Simulation summary

| compound | symmetry | system | method | remark | result | observed |
|---|---|---|---|---|---|---|
| Zr-Pt-Pd compound Zr6PtPd | Pm-3 | - | MACE-MPA-0 (machine-learned potential) | - | K_0 132 GPa | - |
| ruthenium nickel germanide RuNi3Ge2 | P4mm | - | mBEEF | doubtful: it includes the strain energy of another functional's geometry | formation energy from the elements -0.27 eV atom⁻¹ | - |
| titanium indium silicide Ti6InSi | P-6m2 | - | DFT-PBEsol | - | minimum optical phonon frequency ω_min at the Γ point (imaginary modes negative) 113.0 cm^-1; basal-plane resistivity due to electron-phonon scattering at 300 K 192.8 micro-ohm cm; ρ_ph(300 K) along c 72.21 micro-ohm cm; λ_ep 0.583; electron mean free path at 300 K 2.012 nm | - |
| Ru2IrNi | Pmm2 | - | MACE-MPA-0 (machine-learned potential) | - | G_VRH 161.8 GPa; polycrystalline Young's modulus (Hill) 411.9 GPa; VRH Poisson's ratio 0.273; v_L (polycrystal) 6.089 km s⁻¹; speed of sound (shear waves, polycrystal) 3.402 km s⁻¹; θ_D from the mean sound velocity 474.1 K | - |
| yttrium ruthenium phosphide YRu2P2 | I4/mmm | - | SG4 | - | minimum optical phonon frequency ω_min at the Γ point (imaginary modes negative) 117.1 cm^-1 | - |
| Na2Ga2OSe3 | C2 | - | PBEsol+D3(BJ) | - | calculated lowest direct band-gap energy E_dir 1.895 eV | - |
| Y-La-Cu compound YLaCu | Cmcm | - | HSE12 | - | volume 28.8 Å3/atom | - |
| CuGaAl | F-43m | - | DFT (r2SCAN) | - | minimum optical phonon frequency ω_min at the Γ point (imaginary modes negative) 191.0 cm^-1; λ_ep 0.328; electron mean free path at 300 K 20.21 nm | - |
| Sc4AlGa3 | Cm | at 5 GPa | hybrid DFT (HSE06) | - | calculated bandgap 0.00 eV | - |
| cadmium chloride (CdCl2) | I-42d | - | SCAN | - | calculated bandgap 3.59 eV | CdCl2 (R-3m): band gap = 6.4 eV (single crystal, near-normal-incidence reflectance) |
| Cu-Pt compound Cu3Pt | Pm-3m | - | DFT-PBEsol | - | λ_ep 0.129; electron mean free path at 300 K 28.56 nm | - |
| WPt5 | P-62m | +1% uniaxial strain along [1-100] | DFT (r2SCAN) | - | cell parameter a 4.847 Å; c-axis length 4.546 Å; density 20.96 g/cm^3; average nearest-neighbor distance ⟨d_NN⟩ 2.751 Å; smallest first-neighbour distance of tungsten 2.768 Å; longest W–neighbour distance in the first coordination sphere 2.811 Å | - |
| tantalum tungsten vanadium carbide Ta2WVC2 | Pm | - | DFT-PBEsol | - | density of electronic states g(E) within roughly 0.2 eV on either side of the Fermi level 0.402 states/eV per atom; G_VRH 150.4 GPa; polycrystalline Young's modulus (Hill) 381.4 GPa; direction-averaged Drude plasma frequency 4.220 eV; direction-averaged resistivity scaling figure of merit (ρ_0λ) 13.70 10⁻¹⁶ Ω m²; VRH Poisson's ratio 0.268 | - |
| AlInGa2S4Se2 | P1 | - | DFT (LDA) | - | volume 22.5 Å3/atom | - |
| AlBN2 | Pm | +0.75% biaxial strain in the (100) plane | HSEsol | - | calculated bandgap 2.54 eV | - |
| Mo-Ni compound MoNi3 | P6_3/mmc | - | DFT-PBEsol | - | elastic stiffness coefficient c33 454.7 GPa; elastic stiffness coefficient c44 83.02 GPa; VRH Poisson's ratio 0.323; v_L (polycrystal) 6.306 km s⁻¹; speed of sound (shear waves, polycrystal) 3.224 km s⁻¹; θ_D from the mean sound velocity 476.7 K | - |
| TaMoS3Te | P3m1 | +2% biaxial strain in the (0001) plane, other dimensions held | r²SCAN+D3(BJ) | without LO-TO splitting | highest phonon wavenumber at q = 0 (without LO–TO splitting) 430 cm^-1 | - |
| Zr-Au-Ga compound ZrAu2Ga | I4/mmm | - | OFR2 | - | formation energy from the elements -0.46 eV atom⁻¹ | - |
| lanthanum silver gallium sulfide LaAg2GaS4 | I-4 | - | hybrid DFT (HSE06) | - | volume 25.4 Å3/atom | - |
| magnesium zinc selenide Mg4ZnSe5 | R-3m | - | AM05 | - | hole effective mass (harmonic mean over directions) 0.579 m0 | - |
| indium gallium aluminum phosphide InGaAl2P4 | Amm2 | - | DFT (r2SCAN) | - | volume 21.7 Å3/atom | - |
| AlInGaBSbAs3 | Pm | - | DFT-PBEsol | - | volume 22.8 Å3/atom | - |
| Ga5PAs3Sb | R3m | - | HSE12s | - | calculated lowest direct band-gap energy E_dir 0.500 eV | - |
| Ta2AuAl | Cmm2 | on the lattice of Ta2AuZn | DFT (r2SCAN) | - | density of electronic states g(E) within roughly 0.2 eV on either side of the Fermi level 0.463 states/eV per atom; average Fermi velocity 4.317 10⁵ m/s; direction-averaged Drude plasma frequency 4.324 eV; direction-averaged resistivity scaling figure of merit (ρ_0λ) 16.00 10⁻¹⁶ Ω m² | - |
| Nb-Mo-Rh-Al compound NbMoRhAl | P4mm | - | PET-MAD-S 1.6 (machine-learned potential) | doubtful: the cell is unstable against strain in DFT | K_0 187 GPa | - |
| KNa2TlBrCl3 | Pm | - | hybrid DFT (HSE06) | - | volume 28.8 Å3/atom | - |
| lead chromium fluoride PbCrF6 | R-3 | same cell size and shape as PbMoF6 | DFT (r2SCAN) | doubtful: it relaxed to a cell whose proportions differ from the given one's by over 8% | maximum local spin moment 1.731 Bohr magnetons | - |
| Cs3SbS3 | R3m | - | DFT (r2SCAN) | - | calculated lowest direct band-gap energy E_dir 2.985 eV | - |
| indium gallium aluminum nitride In3Ga2AlN6 | P3m1 | - | PET-MAD-S 1.6 (machine-learned potential) | - | elastic stiffness coefficient c44 61.19 GPa; VRH Poisson's ratio 0.303; calculated Vickers hardness (empirical relation) 11.24 GPa; v_L (polycrystal) 6.518 km s⁻¹; speed of sound (shear waves, polycrystal) 3.463 km s⁻¹; θ_D from the mean sound velocity 486.8 K | - |
| ZrTi7C2N2 | Imm2 | - | DFT (r2SCAN) | - | density of electronic states g(E) within roughly 0.4 eV on either side of the Fermi level 0.551 states/eV per atom; highest zone-center phonon frequency of the computed cell 675.1 cm^-1; ΔE_mix vs. Cmmm Zr4CN and Cmmm Ti4CN 24.19 meV per atom | - |
| tin hafnium oxide SnHfO3 | R3m | - | DFT-PBEsol | - | hole effective mass (harmonic mean over directions) 0.845 m0; G_VRH 57.47 GPa; polycrystalline Young's modulus (Hill) 150.8 GPa; elastic stiffness coefficient c11 250.9 GPa; elastic stiffness coefficient c12 125.0 GPa | - |
| Ti-Ag-Ni-Al compound TiAgNiAl | F-43m | - | HSE12s | - | calculated bandgap 0.00 eV | - |